First-principles data

When LiInMn2Sn2 (Imma) is calculated with HSE12s, the magnetization M is 1.47 μ_B/atom.
We ran LDA on alpha-Ti (P6_3/mmc) (uniaxial strain ε = +1% along [11-20]) (remark: without LO-TO splitting) and found that its maximum zone-center phonon frequency (no LO-TO splitting) is 210 1/cm.
We ran HSE06 on Nb2W (I4/mmm) and found that its V/N is 17.1 Å3/atom.
When FeAs2O (Pmc2_1) (uniaxial strain ε = -2.4% along [100]) is calculated with r2SCAN+D3(BJ), the V/N is 18.9 Å3/atom.
We ran PBEsol on Na2LiLu3S6 (C2/m) and found that its V/N is 20.4 Å3/atom.
When SrCaO2 (P4/mmm) is calculated with HSE06 (remark: doubtful: it includes the strain energy of another functional's geometry), the E_mix (ref. SrO and CaO, both Fm-3m) is 50.39 meV atom⁻¹.
When CaMg2As2 (P-3m1) (with the lattice vectors of CaMg2P2) is calculated with r2SCAN, the average distance from each atom to its closest neighbor is 2.659 Å and the mean bond length between the As site and its 7 nearest neighbours is 2.768 Å.
We ran SevenNet-l3i5 (machine-learned potential) on HfTiZn4 (Pmmm) and found that its K0 is 125 GPa.
We ran r2SCAN on GaAlB3N5 (R3m) (-0.75% biaxial strain in the (0001) plane) and found that its ε(0) is 9.5.
When L12 Ni3Fe (Pm-3m) (-1% uniaxial strain along [110]) is calculated with HSE06, the lowest optical-branch frequency at the BZ center (negative for an imaginary mode) is 212.8 1/cm.
We ran PET-OMat-S (machine-learned potential) on TaW3Mo4 (Pmmm) (ε_biax = +0.75% in the (100) plane) and found that its strain energy per atom is 2.811 meV atom⁻¹ and its average in-plane normal stress (+ tensile, − compressive) is 3.652 GPa.
When RbKNaAs (F-43m) is calculated with LDA, the lowest optical-branch frequency at the BZ center (negative for an imaginary mode) is 77.93 1/cm.
We ran SevenNet-0 (machine-learned potential) on Ca2Au (I4/mmm) and found that its lowest optical-branch frequency at the BZ center (negative for an imaginary mode) is 92.76 1/cm.
We ran PBEsol on HSE06 bands + SOC on Sc2InAlN4 (P2/m) (uniaxial strain ε = +2.4% along [100]) and found that its μn (directional avg., T = 300 K) is 118.5 cm²/Vs, its electron mobility parallel to the applied stress at 300 K is 101.1 cm²/Vs, its mean transverse electron mobility (⊥ to the loading axis, 300 K) is 127.3 cm²/Vs, its μh (300 K, directional average) is 74.65 cm²/Vs, its hole mobility parallel to the applied stress at 300 K is 27.89 cm²/Vs and its mean transverse hole mobility μh (⊥ loading axis, T = 300 K) is 98.02 cm²/Vs.
When Zn3CdSSeTe2 (Cm) is calculated with LDA (remark: without LO-TO splitting), the maximum zone-center phonon frequency (no LO-TO splitting) is 300 1/cm.
When HfV2Rh9 (P-3m1) (-0.8% biaxial strain in the (0001) plane) is calculated with r2SCAN, the lowest optical-branch frequency at the BZ center (negative for an imaginary mode) is 91.26 1/cm.
When D0a TiCu3 (uniaxial strain ε = -1.5% along [100]) is calculated with HSE12, the density of states N(E) averaged over approximately EF ± 0.2 eV is 0.462 states/eV per atom, the strain energy per atom is 2.362 meV atom⁻¹ and the stress along the uniaxial loading direction (positive for tension) is -3.718 GPa.
We ran MACE-MPA-0 (machine-learned potential) on HfCu4Ga (F-43m) and found that its K0 is 126 GPa.
When SrPt5 (P6/mmm) is measured, the volume is 18.35 Å³/atom (diffraction). We ran CHGNet 0.3.0 (machine-learned potential) on SrPt5 (P6/mmm) and found that its V/N is 19.3 Å3/atom.
We ran LDA on CaZnGa (P6_3/mmc) and found that its V/N is 19.4 Å3/atom.
When HfZrGa (P4/nmm) is calculated with MACE-MPA-0 (machine-learned potential), the V/N is 20.5 Å3/atom.
When Ga5PAsSb3 (R3m) (+1.6% biaxial strain in the (10-10) plane) is calculated with PET-OMAD-S (machine-learned potential), the lowest optical-branch frequency at the BZ center (negative for an imaginary mode) is 33.65 1/cm.
When SrGa2B2N (I4/mmm) is calculated with TM, the V/N is 13.2 Å3/atom.
When unstrained BaO2 (tetragonal, I4/mmm) is measured, the density is 5.43 g/cm³. We ran r2SCAN on tetragonal BaO2 (I4/mmm) (-3% uniaxial strain along [100]) and found that its theoretical density is 5.722 g cm⁻³, its average distance from each atom to its closest neighbor is 1.893 Å, its minimum first-shell coordination distance d_min of O is 1.492 Å, its longest O–X distance (X = first-shell neighbor) is 1.492 Å and its average lateral strain is 0.905 %.
When Sc4AsSe3 (Cmmm) (ε_biax = +3% in the (001) plane) is calculated with PBEsol, the density of states N(E) averaged over approximately EF ± 0.2 eV is 0.475 states/eV per atom, the strain energy per atom is 16.74 meV atom⁻¹ and the average in-plane normal stress (+ tensile, − compressive) is 4.395 GPa.
When LaIn (Imma) is calculated with r2SCAN, the V/N is 30.3 Å3/atom.
When SrHfP2O8 (C2/m) is calculated with MACE-MPA-0 (machine-learned potential), the V/N is 14.5 Å3/atom.
When unstrained HfO2 (monoclinic, P21/c) is measured, the smallest direct gap is 5.61 eV (powder, 300 K, diffuse reflectance). When HfO2 (Pca2_1) (uniaxial strain ε = -2% along [010]) is calculated with HLE16, the calculated minimum vertical band gap is 4.566 eV.
We ran HSE06 on Sc2CrN3 (I4/mmm) (remark: not the ground state) and found that its K0 is 228 GPa.
We ran r2SCAN on ZnAl2SeTe3 (P1) (-0.75% uniaxial strain along [001]) (remark: without LO-TO splitting) and found that its maximum zone-center phonon frequency (no LO-TO splitting) is 348 1/cm.
We ran PBEsol on Ta2WAl3 (R-3m) and found that its lowest optical-branch frequency at the BZ center (negative for an imaginary mode) is 79.65 1/cm, its basal-plane resistivity due to electron-phonon scattering at 300 K is 83.21 μΩ·cm, its c-axis electron-phonon resistivity at 300 K is 79.53 μΩ·cm, its e-ph coupling constant is 1.112 and its electronic mean free path ℓ at 300 K is 1.940 nm.
When Y3Ni2Cu (P4/mmm) is calculated with LDA, the calculated electronic band gap is 0.00 eV.